Simulation summary

ordered Mg0.5Hg0.5In in I4/mmm, no. 139
functional: r²SCAN
volume: 23.5 Å³/atom

Ta4N5 in I4/m, no. 87
functional: r²SCAN
r2SCAN resistivity of a square wire of width 8 nm at 300 K: 53.3 μΩ-cm

ZrCuLiS3 in Cmcm, no. 63
functional: HSE06
calculated Eg: 1.35 eV

Sn5S2Br6 in C2/m, no. 12
functional: r²SCAN+rVV10
magnetic moment per atom: 0.00 μ_B/atom

potassium cuprate(III) in Cmcm, no. 63
functional: r²SCAN
volume: 19.7 Å³/atom
experiment: volume = 17.39 Å³/atom (diffraction)

GaTeCl in Pnnm, no. 58, gap: own, wavelength: 589, thickness: 500
functional: r²SCAN+rVV10
birefringence at a wavelength of 589 nm: 0.486

Cr2SeS2 in P-1
functional: r²SCAN
theoretical density: 4.51 g cm⁻³
ΔE vs. competing phases: 8 meV atom⁻¹
E_coh per atom: 4.05 eV per atom

Na2AgAs in Cmcm, gap: HSE06, wavelength: 589, thickness: 500
functional: an independent-particle absorption spectrum (r²SCAN+rVV10, shifted to HSE06's gap)
calculated absorption onset relative to the band gap: 0.29 eV
polarization anisotropy of the absorption onset: 0.64 eV
linear absorption coefficient at a wavelength of 589 nm: 24.61 per μm
maximum theoretical power conversion efficiency (PCE) of a solar absorber layer 500 nm thick: 27.6 %
real part of the complex refractive index at 589 nm: 3.51
birefringence at a wavelength of 589 nm: 1.205

CdNa2F4 in I-42d, no. 122
functional: r²SCAN
magnetic moment per atom: 0.00 μ_B/atom

Zn2Sr2Rb2Te7 in C2/m, no. 12
functional: r²SCAN+rVV10
volume: 35.4 Å³/atom

InTlCl2 in Fm-3m, no. 225, temperature: 300
functional: PET-OMAD, anharmonic (SCPH), static frequency at 300 K (on a structure that the potential relaxed and DFT didn't)
static-limit frequency of the softest q = 0 optical phonon at 300 K from SCPH with a machine-learned force field: 41 1/cm

Ag3Ba2Ge5 in Ibam, no. 72
functional: r²SCAN
theoretical density: 6.93 g cm⁻³
E_coh per atom: 3.54 eV per atom
DOS at the Fermi level: 0.275 per eV per atom

Ru3Mg4B5 in C2, no. 5
functional: r²SCAN
E_f: -0.02 eV per atom

Cd3K2Br8 in R-3m, no. 166
functional: HSE06
calculated smallest valence-to-conduction band separation at the same k-point: 4.19 eV

CaGe3HCl5 in P3m1, no. 156
functional: vdW-DF-cx
theoretical density: 2.84 g cm⁻³
ΔE vs. competing phases: 60 meV atom⁻¹

NaRb2BN2 in I4/mmm, no. 139
functional: r²SCAN, of the electrons alone, at long wavelengths
RI: 1.772
refractive index anisotropy (Δn): 0.130